Calculated properties

r2SCAN run on CrCuSeTe (space group P3m1) finished: calculated band gap = 0.0 eV
PBEsol run on cubic perovskite KNiF3 (space group Pm-3m), +0.75% biaxial strain in the (001) plane (remark: not the ground state) finished: calculated band gap = 0.5 eV; vs experiment: unstrained KNiF3 (cubic perovskite, Pm-3m): band gap 6.2 eV (approximate value)
HSE06@PBE run on willemite-II Si3N4 (space group I-43d) finished: calculated band gap = 5.5 eV; vs experiment: Si3N4 (amorphous): band gap 5.0 eV (approximate value)
PBE0 run on rutile (titanium dioxide), +1% biaxial strain in the (001) plane, other dimensions held finished: calculated band gap = 4.1 eV; vs experiment: unstrained TiO2 (rutile, P42/mnm): band gap 3.05 eV (crystalline)
r2SCAN run on trigonal tantalum tungsten nitride TaW2N3 (space group P-3m1, trigonal), at 9 GPa finished: calculated band gap = 0.0 eV
HSE06@PBE run on Ge3Si3N8 (space group C2) finished: calculated band gap = 4.2 eV
HSE06@PBE run on hexagonal WMoS2Se2 (space group P-6m2, hexagonal) finished: calculated band gap = 1.4 eV; vs experiment: WMoS2Se2 (alloy, P63/mmc): optical gap 1.74 eV (nanostructure, UV-Vis absorbance)
HSE06@PBE run on trigonal ordered Mg0.5Zn0.5O (space group P3m1, trigonal), -1.5% biaxial strain in the (0001) plane finished: calculated band gap = 3.6 eV; vs experiment: Mg0.5Zn0.5O (alloy): band gap 4.5 eV (film)
PBE0@PBE run on Sb2Se2Te (space group R-3m) finished: calculated band gap = 0.9 eV
PBE run on TiTaS2Te2, sheet, -2% biaxial strain in its plane finished: calculated band gap = 0.0 eV
PBE0 run on rhombohedral ordered Sc0.5In0.5N (space group R-3m, rhombohedral), at 4 GPa finished: calculated band gap = 3.9 eV
LDA run on monoclinic sodium nickel oxide, -1.2% biaxial strain in the (001) plane finished: calculated band gap = 0.0 eV